DFT results

trigonal Ga2Sb2Te5 (P3m1) | r2SCAN | electronic permittivity 20.19
orthorhombic Pt3Ga2Al3Si (Imm2), pair: Al Ga | PET-MAD scaled to r2SCAN, in a cluster expansion on structures that the potential relaxed and DFT didn't | disordering temperature by a learned potential's cluster expansion, scaled to DFT 237 K | temperature of full disorder by a learned potential's cluster expansion, scaled to DFT 2420 K | share of antisites at 1000 K by a learned potential's cluster expansion, scaled to DFT 47.2 % | ordering energy by a learned potential's cluster expansion, scaled to DFT 9 meV per atom
tetragonal strontium disulfide (I4/mcm) | r2SCAN, fully quasi-harmonic | mean linear thermal expansion at 300 K in the full quasi-harmonic approximation by r2SCAN 15.7 10⁻⁶/K
tetragonal nickel disulfide (P-4m2) | r2SCAN | volume 18.9 Å³/atom; vs expt.: NiS2 (Pa-3): volume 15.24 Å³/atom (135 K, diffraction)